Within r2SCAN, O bound to the Ta vacancy in NTa (P-62m, No. 189) (minimum-energy V_Ta site, local environment of O: 3 Ta, 6 N) is found to have a Bader charge of O of -1.16 e and a Bader volume of O of 9.0 Å³.

Within r²SCAN + Landauer transport, the Mo/W(7 ML)/Mo heterostructure with all layers bcc (110) (bottom layer first, strain at most 0.4%, close-packed rows parallel) (remark: this method missed its lab check on sharp joins of pure metals; an idealized interface) is found to have a specific resistance of 0.482 fΩ m², a mean electron reflection probability of 35.7 % and a Landauer conductance per area of 0.7407 ×10¹⁵ S/m².

Within r²SCAN+rVV10, dicobalt hexacarbonyl tert-butylacetylene adsorbed on bare MgO(100) (coverage 0.71 per nm², intact) (remark: not checked against measurements) is found to have an adsorption energy (negative if bound) of -1.04 eV.

The reaction O-H* + MoCl5 → O-MoCl4* + HCl at a full inhibitor layer of trichloro(propyl)silane (bound by Si(nPr)Cl3 + H* → SiC3H7Cl2* + HCl; 2.7 per nm²), less one molecule per cell, on a-Al₂O₃ with a surface OH coverage of 7.2 per nm² (1.11 nm² supercell, gas pressure 10 Pa) was studied in transition-state theory on r²SCAN+rVV10 (remark: not checked against measurements; one patch of a glass that a learned potential made; the slab has a lower form; with estimated vibrations), where its Arrhenius activation energy of the reaction from the adsorbed state (400 °C) equals 1.09 eV, its log10 of the prefactor of the reaction from the adsorbed state in s⁻¹ (400 °C) equals 13.2, its log10 of the rate constant of the reaction from the adsorbed state in s⁻¹ (400 °C) equals 5.0, its log10 of the reverse rate constant in s⁻¹ (400 °C) equals 9.2 and its log10 of the reaction probability per collision (400 °C) equals -3.1.

TaCl₅ adsorbed on the (110) facet of Al₃Ta with Al as the terminating layer was studied in detailed balance with unit sticking on optB88-vdW//rev-vdW-DF2 (remark: the same calculation in rev-vdW-DF2 missed its lab check on binding energies), where its log10 of the desorption rate constant in s⁻¹ (200 °C) equals -6.6, its log10 of the desorption rate constant in s⁻¹ (300 °C) equals -2.5 and its log10 of the desorption rate constant in s⁻¹ (400 °C) equals 0.4.

tetragonal (P42/nmc) ZrO2 with Y on 12.5% of the cation sites and F on 6.25% of the anion sites (stress-free, one quasi-random Zr28Y4O60F4 cell) was studied in r²SCAN+rVV10 (remark: not checked against measurements), where its shortest edge of the pseudocubic cell equals 5.128 Å, its middle edge of the pseudocubic cell equals 5.131 Å and its longest edge of the pseudocubic cell equals 5.226 Å.

Within scalar-relativistic MP2, the Nb + Ir system (two neutral atoms in free space) (different orbitals for different spins, lowest state found) (remark: less sure, as one determinant describes the pair poorly; unlike r2SCAN's) is found to have a net number of unpaired spins (2 Å apart) of 0.00.

the reaction CH3CH2CH2* → CH3CH2CH* + H* on N/Ti-terminated TiN(100) was studied in optB88-vdW//rev-vdW-DF2 (remark: not checked against measurements), where its reaction energy (each species adsorbed separately) equals 1.37 eV.

a single Mo adatom on one layer of pseudomorphic Pt on Ru(0001) was studied in RPBE (remark: not checked against measurements; the added element's arrangement is assumed), where its hopping diffusion barrier in the easiest direction equals 0.140 eV.

Within r²SCAN-D4//ωB97X-D3(BJ), the gas-phase dissociation Rh(iPr-amd)(CO) → Rh(iPr-amd) + CO (iPr-amd: N,N'-diisopropylacetamidinato) (remark: not checked against measurements; a ground state's spin is unsure) is found to have a bond dissociation energy at 0 K of 2.81 eV.

Within transition-state theory with Eckart tunneling on CCSD(T)//ωB97X-D3(BJ), the protonolysis reaction TiF₄ + (CH₃)₂NNH₂ → Ti(CH₃N(CH₃)NH)F₃ + HF in the gas phase (remark: the same calculation in ωB97M-V missed its lab check on rates; its basis overbinds saddles with such heavy atoms, so the barrier is probably too low) is found to have a log10 of the rate constant in cm³ molecule⁻¹ s⁻¹ (100 °C, high-pressure limit) of -16.6, a log10 of the rate constant in cm³ molecule⁻¹ s⁻¹ (200 °C, high-pressure limit) of -16.2, a log10 of the rate constant in cm³ molecule⁻¹ s⁻¹ (300 °C, high-pressure limit) of -15.9 and a log10 of the rate constant in cm³ molecule⁻¹ s⁻¹ (400 °C, high-pressure limit) of -15.7.

Within r2SCAN, a free-standing (100) slab, 1.75 nm thick, of W (Im-3m, No. 229) (11 monolayers) (remark: not checked against measurements) is found to have an excess energy over the bulk crystal (0 K) of 0.501 eV/atom and an excess energy per nominal surface area (0 K) of 4.38 J/m².

Within HSE06, a Si dangling bond (backed by one Ge, one O and one Si) near the interface of HfO2/SiO2 on Si0.75Ge0.25(001) strained to Si (0.6 Å into the Si0.75Ge0.25 from interface 1, the upper (001) face of Si0.75Ge0.25 against SiO2) (remark: one site in one model) is found to have a net spin moment (charge state -1) of 0.00 μB, a length of the Si atom's shortest bond, to O (charge state -1) of 1.74 Å and an intrinsic atomic orbital (IAO) charge of the Si atom (charge state -1) of 0.20 e.

An O atom (bonded to 1 In, 1 Ga and 2 Zn; 2.50 Å from the defect) at interstitial H (charge +1; as a hydroxyl; nearest metals Ga at 2.5 Å, In at 2.5 Å, In at 2.5 Å, Zn at 2.7 Å and In at 3.3 Å) in amorphous In-Ga-Zn oxide (In:Ga:Zn = 4:1:1) was studied in r2SCAN (remark: not checked against measurements; a learned potential made the glass; without the cell's charged background, about 0.2 eV higher per unit of positive charge; with the core hole its sign may differ), where its initial-state O 1s binding-energy shift (relative to its element's mean in the defect-free film) equals 0.05 eV and its initial-state O 1s binding-energy shift (relative to the same atom without the defect) equals 0.10 eV.

The reaction O-H* + Hf(OtBu)4 → O-Hf(OtBu)3* + tBuOH (Hf(OtBu)4 = tetrakis(tert-butoxo)hafnium) at a full inhibitor layer of trimethoxy(propyl)silane (bound by Si(nPr)(OMe)3 + H* → SiC5H13O2* + CH4O; 2.5 per nm²), less one molecule per cell, on a-HfO₂ with a surface OH coverage of 6.7 per nm² (1.19 nm² supercell, gas pressure 10 Pa) was studied in transition-state theory on ωB97M-V//r²SCAN+rVV10 (remark: not checked against measurements; crowded by its periodic images; from a constrained structure, not a true saddle; one patch of a glass that a learned potential made; the top may be a constrained point on the way into the layer; with estimated vibrations), where its Arrhenius activation energy of the reaction from the adsorbed state (250 °C) equals 0.93 eV and its log10 of the rate constant of the reaction from the adsorbed state in s⁻¹ (250 °C) equals -0.2.

Within LDA, HfO₂ (polar orthorhombic Pca2₁) doped with Al on 6.25% of the cation sublattice and charge-balanced by vacancies on 1.56% of O sites (Hf₃₀Al₂O₆₃ SQS (one configuration), (111) film strained biaxially by 0%, collective polarization reversal, o-t-o path) (remark: the same calculation in r2SCAN+rVV10 missed its lab check; the tetragonal structure is distorted; real films switch at far lower fields) is found to have an intrinsic coercive field from the path's steepest slope (forward) of 12.3 MV/cm and an intrinsic coercive field from the path's steepest slope (backward) of 7.8 MV/cm.

OH-covered anatase TiO₂(001) with 4.7 nm⁻² on-top OH, after one-for-one Br-for-OH exchange of 1.6 OH nm⁻² (1.28 nm^2 surface supercell) was studied in r²SCAN+rVV10 (remark: a rebuilt layer, which a real surface needn't reach), where its mean Bader charge (added Br bonded to 2 Ti) equals -0.61 e and its mean Br-Ti bond length (added Br bonded to 2 Ti) equals 2.639 Å.

Within r2SCAN, Rh2Si (Pnma) (axes b < a < c) is found to have a lattice constant a of 5.460 Å, a lattice constant b of 3.923 Å and a lattice constant c of 7.362 Å. Experimentally, it has a = 5.41, b = 3.93, c = 7.38 Å (X-ray diffraction, on the paper's own axes).

gaseous Al(SiH3)⁺ (doublet, cation of: (silyl)aluminium) was studied in ωB97X-D3(BJ), where its Al-Si distance equals 2.576 Å.

One N2 molecule in Si₄O₅N₂ in the amorphous state (guest in the most stable position of one cell, its centre 3.06 Å from the nearest atom of the empty glass, nearest guest–host pair N–O at 2.93 Å) was studied in r²SCAN+rVV10 (remark: not checked against measurements; a learned potential made the glass), where its solution energy (from the free gas, negative if bound) equals -0.28 eV and its zero-point correction to the solution energy equals 0.03 eV.

ZnMe2 adsorbed on Si(111), with one H on each top Si atom (molecular adsorbate, areal density 0.87 nm⁻²) was studied in RPBE-D3//r²SCAN+rVV10 (remark: not checked against measurements), where its adsorption energy (negative if bound) equals -0.29 eV.

Al on S's site in free-standing monolayer 2H-MoS2 was studied in HSE06 (remark: a lower bound, as the guest's own compounds aren't counted; not checked against measurements), where its formation energy when neutral (Mo-rich, with Al from fcc Al) equals 2.10 eV and its formation energy when neutral (S-rich, with Al from fcc Al) equals 3.56 eV.

The reaction Si-O + HCl → Si-Cl + H-O of one molecule with one Si-O bond in Si₂₇C₁₈O₄₅H₅₄ supercell representing low-k OSG (SiCOH) with 2 terminal methyls per 3 Si (attack on Si bonded to 3 O and 1 C, cleaving one 1.63 Å bond to O that bridges 2 Si at 140°, site chosen for low TS energy) was studied in r²SCAN+rVV10 (remark: this method missed its lab check on reaction energies; the glass is a bond-switching model), where its reaction energy (from the free gas and the empty glass, negative if favourable) equals -0.24 eV.

Within HSE06, Hᵢ in cubic O₃Sc₂ (Ia-3, No. 206) (remark: a lower state may be missing; the host's gap may be too narrow) is found to have a transition level above valence band (+1/-1) of 3.80 eV and a transition level below conduction band (+1/-1) of 1.91 eV.